Computed values

1. SiSn (Pmma, No. 51): HSE calculated VBM–CBM gap 0.27 eV
2. Sn$_3$CGe$_2$ (I$\bar{4}$m2, No. 119): HSE12s calculated VBM–CBM gap 0.00 eV
3. Rb$_2$KInBr$_4$ (P2/m, No. 10), under uniaxial strain of -1% in the [001] direction: HSE calculated VBM–CBM gap 3.87 eV
4. MgGa2Se4 (P-42m), on the lattice of MgAl2Se4: rSCAN calculated VBM–CBM gap 1.72 eV; vs expt.: unstrained MgGa2Se4 (defect chalcopyrite-like, tetragonal, I-4): band gap 2.96 eV (powder, 300 K, UV-Vis-NIR diffuse reflectance)
5. diyttrium trisulfide (Fddd, No. 70), lattice fixed to that of Sc$_2$S$_3$: HSE calculated VBM–CBM gap 1.81 eV; vs expt.: unstrained Y2S3 (monoclinic, P21/m): band gap 2.58 eV
6. LiTlZrF$_6$ (P312, No. 149), +3% equibiaxial strain in (0001): r²SCAN calculated VBM–CBM gap 5.96 eV
7. Ti8Mo2CuNi (I4/mmm): r2SCAN+rVV10 calculated VBM–CBM gap 0.00 eV
8. BeO (F-43m), at 4 GPa: GGA-PBEsol calculated VBM–CBM gap 6.74 eV; vs expt.: BeO (wurtzite, P63mc) at ambient pressure: band gap 10.6 eV
9. Ag$_4$Cd$_2$InGa (Cmmm, No. 65): r2SCAN+SOC calculated VBM–CBM gap 0.00 eV
10. AlB2N3 (P-4m2), +1% biaxial strain in the (001) plane: OFR2 calculated VBM–CBM gap 2.50 eV
11. AuCu I: LDA+SOC calculated VBM–CBM gap 0.00 eV
12. ReIr$_5$ (Cmmm, No. 65): HSEsol calculated VBM–CBM gap 0.00 eV
13. La$_3$CuAl$_3$Si$_2$ (P$\bar{6}$2m, No. 189): HSE03 calculated VBM–CBM gap 0.00 eV
14. Ba$_2$SrAu$_3$O$_6$ (C2/m, No. 12): HSE (remark: doubtful: the run may have ended in a false, metastable or unconverged electronic or spin state) calculated VBM–CBM gap 0.00 eV
15. AuCuGaAl (Cmme): HSE12s+SOC calculated VBM–CBM gap 0.00 eV
16. silver bismuthate (C2/m, No. 12): BEEF-vdW calculated VBM–CBM gap 0.00 eV; vs expt.: AgBiO3 (R-3): optical gap 0.87 eV (diffuse reflectance)
17. RbLiZrF$_6$ (P312, No. 149), lattice fixed to that of CsLiZrF$_6$: HSE calculated VBM–CBM gap 9.18 eV
18. barium aluminum niobate (Fm$\bar{3}$m, No. 225), under uniaxial strain of +1% in the [111] direction: GGA-PBEsol calculated VBM–CBM gap 3.05 eV
19. MgZnO$_2$ (R3m, No. 160), +3.6% biaxial strain parallel to (10$\bar{1}$0), zero out-of-plane strain: HSE calculated VBM–CBM gap 2.94 eV; vs expt.: MgZnO2 (alloy, P63mc): band gap 4.5 eV (film)
20. Ti$_3$Os (Immm, No. 71): HSE calculated VBM–CBM gap 0.00 eV
21. ScPd$_2$Si$_2$ (I4/mmm, No. 139): vdW-DF-C09 calculated VBM–CBM gap 0.00 eV
22. anti-ReO3 tricopper nitride: GGA-PBEsol (remark: doubtful: the gap is so narrow that the bands may be crossed or inverted) calculated VBM–CBM gap 0.07 eV; vs expt.: band gap 1.75 eV
23. Ti$_4$Pt$_4$GeSi$_3$ (I$\bar{4}$2m, No. 121): OFR2 calculated VBM–CBM gap 1.02 eV
24. Ti$_2$Ru$_4$NiAl$_3$ (P4mm, No. 99): DFT-LDA calculated VBM–CBM gap 0.00 eV
25. ScAs$_3$Se$_6$ (R3m, No. 160), lattice fixed to that of ScSb$_3$Se$_6$: evGW0@r2SCAN calculated VBM–CBM gap 0.76 eV
26. Ti$_2$TaGe (Fm$\bar{3}$m, No. 225), lattice fixed to that of Ti$_2$TaSn: HSE12 calculated VBM–CBM gap 0.00 eV
27. LaSi$_2$Al$_2$ (I4/mmm, No. 139): DFT-LDA calculated VBM–CBM gap 0.00 eV
28. MnF2Cl2 (P2/c), at 4.5 GPa: PBEsol+SOC calculated VBM–CBM gap 0.63 eV
29. Rb$_2$ZrClI$_3$Br$_2$ (Cm, No. 8), under uniaxial strain of +3% in the [001] direction: HISS calculated VBM–CBM gap 3.34 eV
30. Ba2AuP (Fm-3m), +1.5% biaxial strain in the (111) plane, other dimensions held: HSE calculated VBM–CBM gap 1.01 eV
31. Li2MgSnSe4 (P2/m): mBEEF calculated VBM–CBM gap 0.33 eV; vs expt.: Li2MgSnSe4 (orthorhombic): band gap 2.62 eV
32. Ba2BeN2 (I4/mmm), +0.75% uniaxial strain along [100]: PBEsol+D3(BJ) calculated VBM–CBM gap 0.59 eV